At the HSE06 hybrid DFT level, TcH$_6$F$_{12}$ (R$\bar{3}$, rhombohedral) shows a largest sphere-integrated Tc moment magnitude of 0.53 μB.
According to r2SCAN meta-GGA, Pd$_6$AuAl$_2$ (Fmmm, orthorhombic) has a ⟨q$_{Bader}$⟩(Pd) of -0.56 e, a ⟨q$_{Bader}$⟩(Au) of -0.49 e and a ⟨q$_{Bader}$⟩(Al) of 1.94 e.
According to r²SCAN+U shifted to the HSE06 gap, BaCo(PO4)2 (R-3) has a n$_o$(589 nm) of 2.39 and a RI at 589 nm (along c) of 2.35.
According to r2SCAN meta-GGA, Fr2NaMnH6 (P-3m1) has a principal EFG component V$_{zz}$ at the Fr site of 19.2 ×10²¹ V/m², an asymmetry parameter η of the Fr EFG tensor of 0.00, a principal EFG component V$_{zz}$ at the Na site of -3.51 ×10²¹ V/m², an asymmetry parameter η of the Na EFG tensor of 0.00, a size of the Na NMR quadrupolar coupling C$_Q$ of 8.83 MHz and a highest Na NQR frequency of 4.41 MHz.
At the r²SCAN shifted to the HSE06 gap level, NaCuHg$_2$F$_8$ (Cmmm, orthorhombic) shows a calculated offset of the absorption onset above the band gap of 0.04 eV, a direct absorption edge (α = 10 μm⁻¹) of 2.78 eV, an α$_{direct}$ at λ = 589 nm of 0.00 per μm and an ideal solar conversion efficiency of a 0.5 micron thick PV cell without phonon-assisted absorption of 10.1 %.
According to r2SCAN meta-GGA, In$_2$O(TeO$_3$)$_2$ (C2/c, monoclinic) has a volume of 16 A^3/atom.
According to r2SCAN meta-GGA, AgBi$_3$O$_6$ (P2$_1$/c, monoclinic) has a volume of 15 A^3/atom.
At the r2SCAN meta-GGA level, Zr$_3$Fe$_4$Ge$_4$ (Immm, orthorhombic) shows a ⟨q$_{Bader}$⟩(Zr) of 1.52 e, a ⟨q$_{Bader}$⟩(Fe) of -0.09 e and a ⟨q$_{Bader}$⟩(Ge) of -1.06 e.
According to r2SCAN meta-GGA, Ta$_4$CrRu$_3$ (P4/mmm, tetragonal) has a net magnetic moment μ of 0.1 μB/atom.
At the r2SCAN meta-GGA level, Ru-99 Mossbauer data on Sr$_2$Ru$_2$GeN (Immm, orthorhombic) shows a chemical isomer shift of Ru relative to ruthenium metal of -0.15 mm/s, a quadrupole coupling eQV_zz at the Ru site of -1.12 mm/s, a principal EFG component V$_{zz}$ at the Ru site of -14.5 ×10²¹ V/m² and an asymmetry parameter η of the Ru EFG tensor of 0.50.
According to r2SCAN meta-GGA, hexagonal perovskite Ba$_3$ZnRu$_2$O$_9$ has a calculated E$_{gap}$ of 1.4 eV.
At the r²SCAN+U shifted to the HSE06 gap level, NiFe(PO$_4$)$_2$ (R3, rhombohedral) shows a n$_o$(589 nm) of 1.69 and a RI at 589 nm (along c) of 2.20.
According to r2SCAN meta-GGA, La$_2$HfPt$_4$Ge$_3$ (P$\bar{4}$m2, tetragonal) has a formation enthalpy of -1.0 eV per atom.
According to r²SCAN+rVV10, CaAg$_2$NpCl$_8$ (P2/m, monoclinic) has a net magnetic moment μ of 0.0 μB/atom.
According to r²SCAN shifted to the HSE06 gap, ordered Cs$_{0.5}$Rb$_{0.5}$ClF (I4mm, tetragonal) has a n$_o$(589 nm) of 1.49 and a RI at 589 nm (along c) of 2.06.
According to r²SCAN+U, CrNb$_2$O$_6$ (C2/c, monoclinic) has a Nb–O nearest-neighbor distance of 1.82 Å and a Cr–O nearest-neighbor distance of 1.97 Å.
According to r²SCAN+rVV10, Pb4PoS3 (Amm2) has an electron density-of-states effective mass of 0.22 m_0, an electron effective density of states (Nc) at 300 K of 2.5e+18 cm^-3, an energy separation between the two lowest conduction bands of 0.15 eV, a hole effective mass of 0.18 m_0, a hole DOS effective mass of 0.29 m_0 and an effective density of states in the valence band at 300 K of 4e+18 cm^-3.
At the r²SCAN+rVV10 level, La$_5$NSe$_4$ (I4/mmm, tetragonal) shows an unscreened Drude plasma energy of 3.90 eV, a smallest eigenvalue of the unscreened plasma frequency tensor of 2.90 eV, a position of the lowest plasmon resonance of 2.00 eV, an energy width of the transparent range above the plasmon of 0.00 eV, a −ε′/ε″ (633 nm) of 0.22 and a solar-weighted absorptance of an optically thick sample of 53 %.
According to r²SCAN+rVV10, C$_9$H$_4$S$_4$ (C2/c, monoclinic) has an electron density-of-states effective mass of 4.6 m_0, an electron effective density of states (Nc) at 300 K of 2.5e+20 cm^-3, an energy separation between the two lowest conduction bands of 0.00 eV, a hole effective mass of 17 m_0, a hole DOS effective mass of 10 m_0 and an effective density of states in the valence band at 300 K of 8e+20 cm^-3.
At the r²SCAN+rVV10 level, Tl$_4$PuS$_4$ (C2/m, monoclinic) shows a magnetization of 0.19 T.
According to r²SCAN+rVV10, CsNa$_2$Sn$_2$Cl$_7$ (Imm2, orthorhombic) has an electron effective mass m$_e$* along the a direction of 0.25 m_0, an electron effective mass along the c axis of 0.82 m_0 and an electron effective mass along the b axis of 48 m_0.
At the r2SCAN meta-GGA level, LaMgPt$_2$Ga$_2$ (P$\bar{3}$m1, trigonal) shows a compression modulus of 107 GPa.
At the r2SCAN meta-GGA level, C$_2$H$_{12}$ClNNa$_2$O$_8$P$_2$ (P2$_1$/m, monoclinic) shows a r2SCAN band gap without spin-orbit coupling of 6.09 eV.
At the r2SCAN meta-GGA level, Er$_2$B$_2$O$_5$Cl$_2$ (Pbam, orthorhombic) shows a volume of 18 A^3/atom. In the lab, it shows a volume of 17.85 Å³/atom (diffraction).
At the r2SCAN meta-GGA level, Mg4Ru (I4/m) shows a density of states at the Fermi level of 0.43 per eV per atom.
At the r2SCAN meta-GGA level, Ac$_2$InCrS$_6$ (P2$_1$/c, monoclinic) shows a net magnetic moment μ of 0.3 μB/atom.
At the r2SCAN meta-GGA level, La6CoSn2 (Fm-3m) shows a density of states at the Fermi level of 0.63 per eV per atom.
According to r2SCAN meta-GGA, Ba$_5$In$_3$Ga$_2$Sn (P$\bar{6}$m2, hexagonal) has an electron occupation of the 5p subshell per barium atom of 6.0, an occupied Ba 5p band centre relative to E$_F$ of -14.19 eV, an electron occupation of the 5s subshell per indium atom of 1.2, an occupied In 5s band centre relative to E$_F$ of -5.42 eV, an electron occupation of the 5p subshell per indium atom of 2.4 and an occupied In 5p band centre relative to E$_F$ of -2.63 eV.
At the r²SCAN+U level, CuCoF$_5$ (Immm, orthorhombic) shows a hole eff. mass (c direction) of 0.59 m_0, an effective mass of holes in the b direction of 16 m_0 and a hole eff. mass (a direction) of 20 m_0.
At the r2SCAN meta-GGA level, HoB6O9(OH)3 (R3c) shows an electron density-of-states effective mass of 0.72 m_0, an electron effective density of states (Nc) at 300 K of 1.5e+19 cm^-3, an energy separation between the two lowest conduction bands of 0.92 eV, a hole effective mass of 11 m_0, a hole DOS effective mass of 17 m_0 and an effective density of states in the valence band at 300 K of 1.7e+21 cm^-3.
At the r²SCAN+rVV10 level, C$_4$H$_6$ON$_2$S$_2$ (P$\bar{1}$, triclinic) shows an electron occupation of the 2p subshell per carbon atom of 2.6, a normalized first moment of the occupied C 2p projected density of states about the VBM of -5.51 eV, an electron occupation of the 1s subshell per hydrogen atom of 0.7, a normalized first moment of the occupied H 1s projected density of states about the VBM of -5.87 eV, an electron occupation of the 2p subshell per oxygen atom of 4.3 and a normalized first moment of the occupied O 2p projected density of states about the VBM of -5.49 eV.
According to r2SCAN meta-GGA, MgRu$_5$Al$_6$ (Immm, orthorhombic) has a Ru–Al nearest-neighbor distance of 2.51 Å and a Mg–Al nearest-neighbor distance of 2.75 Å.